TaB₂ (#166) / HSE06 hybrid DFT / volume 10 Å³ per atom; vs measured: TaB2 (P6/mmm): volume 8.90 Å³/atom (diffraction)
K₂Ba₂GaBO₆ (#8) / r2SCAN meta-GGA / volume 17 Å³ per atom
Ni3Si (Pm-3m) / DFT-LDA / volume 10 Å³ per atom
ScIn₂AuO₆ (#2) / vdW-DF-cx / volume 12 Å³ per atom
V4IBr7 (P3m1) / MACE-MPA-0+D3(BJ) (machine-learned potential) (remark: not the ground state) / volume 26 Å³ per atom
ordered Mg₀.₅Cd₀.₅SiP₂ (#82), -2.4% biaxial strain in the (001) plane / HSE06 hybrid DFT / volume 21 Å³ per atom
PdPtBr6 (R-3) / DFT (PBEsol) / volume 24 Å³ per atom
TiSiC₂ (#186), at 10 GPa / r2SCAN meta-GGA / volume 11 Å³ per atom
CuIn₄ (#221) / r2SCAN meta-GGA / volume 26 Å³ per atom
HfScCu (#123) / BEEF-vdW / volume 19 Å³ per atom
Ba₂PtZn (#38) / r²SCAN+SOC / volume 33 Å³ per atom
NaLaSe₂ (#166) / DFT (PBEsol) / volume 28 Å³ per atom
Co₃Si (#194), +3% biaxial strain in the (10-10) plane / PET-MAD-S 1.6 (machine-learned potential) / volume 11 Å³ per atom
Ge₂C (#119) / GFN1-xTB (tight binding) / volume 16 Å³ per atom
Zr₂TiCu (#123) / PET-OMAD-S (machine-learned potential) / volume 18 Å³ per atom
ordered FeCo₂Al₀.₅Ga₀.₅C (#139) / r2SCAN meta-GGA / volume 11 Å³ per atom